DFT results

Formula	Symmetry	Method	Remark	Mean atomic volume [Å^3/atom]	measured
Mg₂TiSiN₄	Pmn2₁	HSE06	-	11.4	-
ZnMoO4	P2/c	PBEsol	-	10.8	ZnMoO4 (P-1): volume 14.27 Å³/atom (diffraction)
intermetallic Ca₂MgCo₂	C2/m	HSE06	doubtful	24.2	-
CoNiIn6	Pmn21	PBEsol	-	20.3	-